Computed values

CoPd3(110) slab (space group P4/mmm), slab thickness = 3.8 Å by HSE06 (remark: doubtful: it includes the strain energy of another functional's geometry) → E_surf 1.58 J m⁻²
Sn3Ge3Si2 (space group R3m), neutral Si vacancy (site 2 of 2), 32-atom cell by LDA (remark: doubtful: a label or description may not fit the structure that was computed) → electronic density of states near the Fermi level (within about 0.4 eV) 0.244 states/eV per atom
TaNb2(010) slab (space group Cmmm), slab thickness = 6.9 Å by r2SCAN → electronic density of states near the Fermi level (within about 0.2 eV) 1.311 states/eV per atom
CoNiPtCu4 (space group C2/c) by PBEsol → electronic density of states near the Fermi level (within about 0.4 eV) 0.884 states/eV per atom, near-EF spin polarization -48.92 %, highest spin moment of any atom 1.711 μ_B, enthalpy of mixing ΔH_mix from the Immm end members CoPt2Cu4 and CoNi2Cu4 -3.682 meV per atom
Nb2Mo2S7Se (space group Pm), N dopant on a S site (site 2 of 7), sublattice concentration 1/14 by HSE06+D3(BJ) → electronic density of states near the Fermi level (within about 0.4 eV) 0.270 states/eV per atom
RuRh2Pt (space group I4/mmm), (100) surface, 9.5 Å film by r2SCAN → work function 5.20 eV
La4BiP2Te (space group P2/m) by PBEsol → calculated E_gap 0.00 eV
SrCo3Rh2P2 (space group Cm) by r2SCAN → transverse elastic wave velocity in the polycrystal 3.128 km s⁻¹, elastic Debye temperature θD 427.6 K
Hf4InGaN2 (space group P-6m2) by PET-MAD-S 1.6 (machine-learned potential) → average volume per atom 16.2 Å³/atom
CaTiSb2 (space group R3m) by PBEsol → electronic density of states near the Fermi level (within about 0.4 eV) 0.516 states/eV per atom
Ca2Pt4CuGe3 (space group P-4m2), neutral Ge vacancy (5-fold site), 30-atom supercell by PBEsol → electronic density of states near the Fermi level (within about 0.4 eV) 0.463 states/eV per atom
YScN2(010) slab (space group C2/m), slab thickness = 9.9 Å by HSE03 → calculated direct gap Eg,dir 1.551 eV
SrTcO3 (space group Imma), neutral H interstitial, 30-atom supercell by HSE06 → electronic density of states near the Fermi level (within about 0.4 eV) 0.400 states/eV per atom
Ti2IrCo (space group R-3m) by r2SCAN → electronic density of states near the Fermi level (within about 0.4 eV) 0.505 states/eV per atom, highest spin moment of any atom 1.574 μ_B
WIr2Al(110) slab (space group P4/mmm), slab thickness = 6.0 Å by HSE12s+SOC → work function 4.88 eV
TiNb3(110) slab (space group Fm-3m), slab thickness = 13.8 Å by PBEsol → work function 4.58 eV
CdZn3STe3 (space group Pmm2) by PBEsol → calculated E_gap 0.91 eV
CoFe (space group P-6m2) by OFR2 → electronic density of states near the Fermi level (within about 0.4 eV) 1.187 states/eV per atom, near-EF spin polarization -66.92 %, highest spin moment of any atom 2.581 μ_B [experimental value: CoFe (Pm-3m): ordered moment 2.9 μB (for Fe, ordered alloy, neutron diffraction and magnetometer)]
U2Ni2In (space group P4/mbm), Al dopant on an In site, sublattice concentration 1/6 by r2SCAN → electronic density of states near the Fermi level (within about 0.4 eV) 1.288 states/eV per atom, net spin magnetization integrated over the cell 23.4 μ_B, highest spin moment of any atom 1.979 μ_B
LiCaCoH6 (space group F-43m) by MACE-MPA-0+D3(BJ) (machine-learned potential) → ΔEf -0.54 eV per atom
M-YTaO4, Te dopant on a Ta site, sublattice concentration 1/4 by HSE06 → substitutional energy 8.37 eV
Ga5AlAs2Sb4 (space group Pm), neutral Sb vacancy (site 3 of 4), 24-atom supercell by PBEsol → calculated electronic gap between occupied and empty levels 0.000 eV
Ga2B3P5 (space group Imm2), Si dopant on a P site (next to 1 B), sublattice concentration 1/15 by PBEsol → substitutional energy 1.23 eV
Sc2PdZn6 (space group C2/m) by HSE06 → electronic density of states near the Fermi level (within about 0.2 eV) 0.310 states/eV per atom
Sc2Pt4AlSi (space group Amm2), Ag dopant on a Pt site (next to 2 Al, 4 Pt, 4 Sc and 1 Si), sublattice concentration 1/24 by HSE06 → electronic density of states near the Fermi level (within about 0.4 eV) 0.230 states/eV per atom
Ti4AgAl5 (space group P4/mmm), neutral Al vacancy (site 1 of 3), 40-atom supercell by vdW-DF3-opt1 → electronic density of states near the Fermi level (within about 0.4 eV) 0.749 states/eV per atom
Y2Sc2Ge2N(100) slab (space group I4/mmm), slab thickness = 4.3 Å by LDA → electronic density of states near the Fermi level (within about 0.2 eV) 1.093 states/eV per atom
ordered CdSe0.125Te0.875 (space group Pmm2) by HSE06 (remark: doubtful) → index of refraction n for 589 nm light 2.897, index of refraction n for 193 nm light 2.142, imaginary refractive index (193 nm) 1.851
BaCoTe2O8 (space group C2/m), (100) surface, 8.5 Å film by HISS → ionization energy 7.59 eV
chalcopyrite CdSiAs2 by r2SCAN → me* 0.08 m₀
AgCuS (space group Cmcm) by HSE06 → calculated maximum gap around the Fermi energy 1.074 eV, calculated electronic gap between occupied and empty levels 1.074 eV [experimental value: AgCuS (room-temperature orthorhombic (beta), Cmc21): band gap 1.25 eV (powder, 300 K, diffuse reflectance)]
ZrTaNb4W2S16 (space group Amm2) by TASK → calculated E_gap 0.00 eV